First-principles data

r2SCAN+D3(BJ) run on 2H-zinc sulfide, Re_Zn defect, 1 in every 24 substituted finished: total spin moment ms of the cell = 1 μB, maximum atom-resolved spin moment = 0.457 μB
r2SCAN+D3(BJ)-ATM run on monoclinic Ga2Ti2O7 (010) in P21/c, 9.8 Å thick finished: ionization potential (IP) = 7.54 eV
HSE06 run on tetragonal HfZrMoZn (110) in P4mm, 4.8 Å thick (remark: doubtful: it includes the strain energy of another functional's geometry) finished: surface energy per unit area = 1.93 J/m2
PBEsol run on cubic Ca3PBr3 in Pm-3m finished: hole effective mass (harmonic mean over directions) = 0.377 m0, arithmetic mean of the Voigt and Reuss shear moduli = 25.77 GPa, isotropic Young's modulus in the Voigt–Reuss–Hill (VRH) scheme = 63.67 GPa, elastic tensor component C11 = 95.32 GPa, elastic tensor component C12 = 12.45 GPa, elastic tensor component C44 = 18.57 GPa
PBEsol run on monoclinic Zr3Ta4C7 in Cm finished: electronic DOS in a window of about ±0.4 eV centered on the Fermi energy = 0.274 states/eV per atom
MACE-MPA-0 (machine-learned potential) run on cubic NbW2Mo (110) in Fm-3m, 11.2 Å thick finished: surface energy per unit area = 3.00 J/m2
HSE06 run on monoclinic barium bismuth oxyborate in C2/m finished: closest atom–atom distance = 1.371 angstrom
r2SCAN run on tetragonal BeTl2SiTe4 (100) in I-42m, 4.2 Å thick finished: ionization potential (IP) = 5.41 eV
PBEsol run on tetragonal Rb4OBr2 (100) in I4/mmm, 10.8 Å thick finished: electron affinity = 1.58 eV
r2SCAN run on tetragonal Zr5Te4 (001) in I4/m, 5.7 Å thick finished: ⟨dNN⟩ = 2.865 angstrom, slab thickness between the outermost nuclei = 4.302 angstrom, closest atom–atom distance = 2.845 angstrom
HSE06 run on NbMoSi in Pnma, neutral Nb vacancy, 24-atom cell, from the pure elements (remark: doubtful: it includes the strain energy of another functional's geometry) finished: E_form = 3.14 eV
LDA run on monoclinic Ni2AlP in P21/c finished: electronic DOS in a window of about ±0.4 eV centered on the Fermi energy = 0.322 states/eV per atom
SevenNet-l3i5 (machine-learned potential) run on trigonal CoNiCu6 in P3m1 finished: formation enthalpy = 0.03 eV/atom
PBEsol run on hexagonal ZrTi2N3 in P-62c finished: magnetic moment = 0.18 μ_B/atom
HSE06 run on monoclinic Sr2SiS4 in P21/m, Se_S defect (site 2 of 3), 1 in every 16 substituted finished: calculated largest gap near EF = 3.844 eV, calculated HOMO-LUMO energy gap ΔEHL = 3.844 eV [measured: Sr2SiS4 (P21/m): optical gap = 4.35 eV (roughly, the onset of absorption, at an unstated temperature, by diffuse reflectance, on a powder)]
HSEsol run on orthorhombic Sc2S2BrI in Pmm2, nanosheet, 2-layer (remark: doubtful) finished: ionization potential (IP) = 6.75 eV
OFR2 run on trigonal HfSn3S4Se4 in P3m1, neutral Hf_Sn defect (site 1 of 3), pure-element reservoirs, 36-atom supercell (remark: doubtful: it includes the strain energy of another functional's geometry) finished: E_form = -2.93 eV
LDA run on tetragonal SrPd4Si2 (001) in P42/mnm, 3.8 Å thick (remark: doubtful: it includes the strain energy of another functional's geometry) finished: surface energy per unit area = 1.67 J/m2
r2SCAN run on monoclinic Ir3Cu in C2/m finished: electronic DOS in a window of about ±0.4 eV centered on the Fermi energy = 0.854 states/eV per atom
r2SCAN run on Cs4BiSbO5 in Cm finished: V/N = 27.9 A^3/atom
HSE06 run on boron arsenide, slab cut parallel to the (110) plane, thickness ≈ 12 Å, N substituted for the outermost As finished: ionization potential (IP) = 5.07 eV
r2SCAN run on orthorhombic Sr2PtH6 (110) in Cmce, 7.7 Å thick finished: ionization potential (IP) = 4.05 eV
optB88-vdW run on Zr4CuGa in P4/mcc, (101) surface, 8.1 Å film finished: work function = 3.27 eV
HSE06 run on trigonal Mg3Y3Zn2Al in P31m finished: electronic DOS in a window of about ±0.4 eV centered on the Fermi energy = 0.483 states/eV per atom
PET-MAD-S 1.6 (machine-learned potential) run on trigonal HfTi2SiC4 (11-20) in P3m1, 8.4 Å thick finished: surface energy per unit area = 1.96 J/m2
HSE06 run on monoclinic Y6BiSe5 in C2/m, neutral V_Se defect (site 1 of 3), 36-site supercell finished: electronic DOS in a window of about ±0.4 eV centered on the Fermi energy = 0.411 states/eV per atom
SevenNet-l3i5 (machine-learned potential) run on tetragonal Ti5AuIn4 in P4/mmm, neutral V_In defect (site 1 of 2), pure-element reservoirs, 40-atom supercell finished: E_form = 2.04 eV
PBEsol run on tetragonal LaZnGa3 in I4mm, Al_Ga defect (5-fold site), 1 in every 15 substituted finished: electronic DOS in a window of about ±0.4 eV centered on the Fermi energy = 0.272 states/eV per atom
LDA run on Hf2NbGa, (110) film, about 7 Å thick, with Al for the outermost Ga finished: calculated energy gap = 0.00 eV
LDA run on hexagonal manganese(II) bromide in P63mc, neutral V_Mn defect, bromine-rich, 24 atoms/cell (remark: doubtful: it includes the strain energy of another functional's geometry) finished: E_form = -1.51 eV
PBEsol+DMFT run on tetragonal FeRhCo2 (100) in I-4m2, 3.6 Å thick finished: largest long-lived d-shell local moment in the paramagnetic state = 2.860 μB, largest instantaneous d-shell moment m_inst = 2.982 μB
PBEsol run on Mg4AsSe2I in I-4 finished: formation enthalpy = -0.95 eV/atom